First-principles data

| Compound | Functional | a-axis lattice constant [Å] | lab value |
|---|---|---|---|
| pyrite-type MnTe2 | PBE0 | 6.990 | a = 6.951 Å (single crystal, single-crystal X-ray diffraction) |